Simulation summary

According to PET-OMat-S (machine-learned potential), B3 magnesium selenide (+3% biaxial strain in the (001) plane, other dimensions held) has an energy relative to the unstrained structure of 13.71 meV per atom and a mean in-plane stress σ∥ (positive = tensile) of 2.549 GPa.

According to SevenNet-0 (machine-learned potential), Ta8Nb2Pd (space group C2/m) (-0.8% uniaxial strain along [010]) has an energy relative to the unstrained structure of 0.231 meV per atom and an axial stress under uniaxial loading (tensile positive) of -0.518 GPa.

At the r2SCAN+rVV10 level, LiFeHfSnO6 (space group R3) (on the lattice of LiFeHfTiO6) shows a net magnetization of 0.5 μB per atom.

At the PBEsol level, Hg4SSe2Te (space group P-4m2) shows a calculated density of 7.900 g/cc, a mean nearest-neighbor separation of 2.649 Å, a lattice parameter a of 4.381 Å, a c of 12.27 Å and a mean distance between the mercury site and the 4 closest atoms of 2.676 Å.

According to r2SCAN+D3(BJ), BiS2 (space group C2/m) (remark: doubtful) has a hole effective mass mh* harmonically averaged over directions of 0.403 m_0.

At the r²SCAN level, MnIr3Al2 (space group P-3m1) shows a density of electronic states g(E) within roughly 0.2 eV on either side of the Fermi level of 0.325 states/eV per atom, a degree of spin polarisation around EF of 62.83 % and a max. atomic spin moment ms of 3.684 μB.

According to PBEsol, AgIn8Bi2 (space group C2/m) (-3.6% biaxial strain in the (100) plane, other dimensions held) has a density of electronic states g(E) within roughly 0.4 eV on either side of the Fermi level of 0.438 states/eV per atom and a mean in-plane stress σ∥ (positive = tensile) of -4.649 GPa.

According to PBEsol, MgPd5Al2 (space group I4/mmm) has a compression modulus of 154 GPa.

According to PBEsol, BeHgPbSe4 (space group Ama2) has a density of electronic states g(E) within roughly 0.4 eV on either side of the Fermi level of 0.340 states/eV per atom and an energy difference ΔE with respect to the I-4 ordered configuration of 32.66 meV per atom.

At the HSE12s level, TaTiNbW4Cr (space group R-3m) (R-3m order with 0% unlike pairs) shows a density of electronic states g(E) within roughly 0.4 eV on either side of the Fermi level of 0.673 states/eV per atom.

According to LDA, CrAs2Se6 (space group R3) (+0.8% biaxial strain in the (0001) plane) has a theoretical VBM–CBM gap of 0.0 eV.

According to HSE06, NbMoCr3C2 (space group Cm) (+2% uniaxial strain along [001]) has a cell volume per atom of 11 Å^3/atom.

At the PBEsol level, TiFe4In (space group F-43m) (+2.4% biaxial strain in the (111) plane, other dimensions held) (remark: doubtful) shows a net magnetization of 1.0 μB per atom.

According to r²SCAN, Ti3Co2Cu2Al (space group Pmm2) has a net magnetization of 0.1 μB per atom.

According to HSE06, double perovskite LiLa2TaO6 (at 6 GPa) has a lattice parameter a of 5.544 Å, a lattice constant b of 5.652 Å, a c of 9.579 Å, a calculated density of 7.594 g/cc, a mean nearest-neighbor separation of 2.060 Å and a minimum first-shell distance around Ta of 1.966 Å. Experiment gives LiLa2TaO6 (P21/c) a = 5.621, b = 5.776 Å (powder X-ray diffraction, on the paper's own axes).

At the PBEsol level, Sr4In2Ag6Sn3Ge5 (space group Fmm2) shows a density of electronic states g(E) within roughly 0.4 eV on either side of the Fermi level of 0.275 states/eV per atom.

According to HSE06, HfPo (space group Fm-3m) (remark: doubtful: it includes the strain energy of another functional's geometry) has a formation energy of 0.3 eV/atom.

At the PBEsol level, PbAl2ZrO6 (space group R32) shows an electron band mass of 1.31 m_0.

According to SevenNet-l3i5 (machine-learned potential), manganese phosphide (space group Pnma) has a formation energy of -0.7 eV/atom. In the lab, it shows a formation enthalpy of -113 kJ/mol.

According to PBEsol, AgSbF6 (space group Fm-3m) has a cell volume per atom of 20 Å^3/atom. Measurements on AgSbF6 (Ia-3) find a volume of 14.70 Å³/atom (diffraction).

At the r²SCAN level, Pd7Ag (space group Fm-3m) shows a lattice parameter a of 7.862 Å, a calculated density of 11.66 g/cc and a mean nearest-neighbor separation of 2.780 Å.

According to MACE-MPA-0 (machine-learned potential), FePt4AgGa2 (space group P4/mmm) (remark: not the ground state) has a wavenumber of the lowest-lying optical phonon at the Brillouin zone centre (negative if imaginary) of 56.58 cm-1.

According to RS-DDH, C28H16N2 (space group C2/c) (at 6 GPa) has a theoretical Eg^dir of 2.527 eV.

At the PET-OMat-S (machine-learned potential) level, La2CoAg (space group P21/m) (remark: doubtful: it relaxed to a cell whose proportions differ from the given one's by over 8%) shows a Voigt–Reuss–Hill shear modulus of 8.64 GPa, a VRH-averaged elastic modulus E of 24.38 GPa, a polycrystalline Poisson's ratio ν (Hill average) of 0.411, a longitudinal sound speed in the polycrystalline material of 2.824 km/s, an aggregate shear-wave velocity VS of 1.099 km/s and a Debye temperature (elastic) of 125.5 K.